AM05 predicts that RhAl3 [R-3m, rhombohedral] has a volume of 15.0 Å^3/atom.
rigid-ion Morse (force field) gives SnGeO4 [Cmmm, orthorhombic] ((001) in-plane biaxial strain of +1%) a volume of 10.8 Å^3/atom.
MACE-MPA-0 (machine-learned potential) gives In2CTe [R3m, rhombohedral] a volume of 25.2 Å^3/atom.
GGA-PBEsol gives Hf2NbTiO8 [P-42m] (remark: doubtful: the cells may be in different spin or electronic states, so their differences needn't come from the stated change) a volume of 10.5 Å^3/atom.
GFN1-xTB (tight binding) gives Bi5SbSe4Te5 [P3m1, trigonal] a volume of 28.2 Å^3/atom.
r²SCAN gives Fe3PdN [Pm-3m, cubic] a volume of 11.4 Å^3/atom.
GGA-PBEsol gives ZrNb5N6 [P-6m2, hexagonal] a volume of 10.6 Å^3/atom.
GGA-PBE predicts that MnFeNi6 [P4/mmm, tetragonal] has a volume of 11.3 Å^3/atom.
LDA gives Mg2SSe [P-4m2, tetragonal] a volume of 23.5 Å^3/atom.
GGA-PBEsol gives In4P2AsSb [Pm, monoclinic] (ε_[001] = +1.5%, uniaxial) a volume of 28.5 Å^3/atom.
PET-OMat-S (machine-learned potential) predicts that SrTiNi2P2 [R3m, rhombohedral] has a volume of 17.4 Å^3/atom.
GGA-PBE gives WMoO6 [Cmm2] (+1% uniaxial strain along [100]) a volume of 14.5 Å^3/atom.
r²SCAN predicts that In4PbTe3 [I4/mcm, tetragonal] has a volume of 31.4 Å^3/atom.
SCAN gives rock-salt silver chloride a volume of 21.1 Å^3/atom. Measurements on AgCl (Fm-3m) find a volume of 21.33 Å³/atom (diffraction).
LDA predicts that N2OCl [R-3m, rhombohedral] has a volume of 12.4 Å^3/atom.
GGA-PBE predicts that Hg2GaAlO4 [P-3m1] has a volume of 13.2 Å^3/atom.